Computed values

beta-magnesium molybdate / r2SCAN0 (remark: without LO-TO splitting) / top optical phonon 1039 cm⁻¹
YScO3 (space group Pnma) / PBE0 / net moment 0.00 μB per atom
Co$_{3}$O$_{2}$(BO$_{3}$) ludwigite / r2SCAN+U / volume 9.2 Å³ per atom [observed: volume = 9.47 Å³/atom (diffraction)]
Ag$_{2}$InAlTe$_{4}$ (space group #82) / r2SCAN+rVV10 / volume 31.8 Å³ per atom
sodium plumbite (space group #60) / r2SCAN+rVV10 / density 5.62 g/cm³ / energy above competing phases -29 meV/atom / cohesive energy 3.68 eV/atom
Co$_{5}$Al$_{3}$ (space group #123) / r2SCAN meta-GGA / net moment 0.67 μB per atom
X2-lutetium monosilicate (space group #15) / r2SCAN meta-GGA / shear modulus 68 GPa / Young's modulus 169 GPa [observed: shear modulus = 71 GPa (polycrystal, 295 K, impulse excitation), Young's modulus = 176 GPa (polycrystal, 295 K, impulse excitation)]
Ti$_{6}$ZnSn (space group #187) / r2SCAN meta-GGA / energy of formation -0.21 eV per atom
Ca2Zr3O8 (space group C2/m) / r2SCAN meta-GGA / density 4.30 g/cm³ / energy above competing phases 59 meV/atom / cohesive energy 6.95 eV/atom
NaAsTe$_{2}$ (space group #5) / r2SCAN+rVV10 / computed band gap 0.66 eV
monoclinic strontium monoaluminate / r2SCANh / net moment 0.00 μB per atom
SrTa$_{2}$N$_{3}$ (space group #193) / r2SCAN with spin-orbit coupling / band gap by r2SCAN with spin-orbit coupling 0.00 eV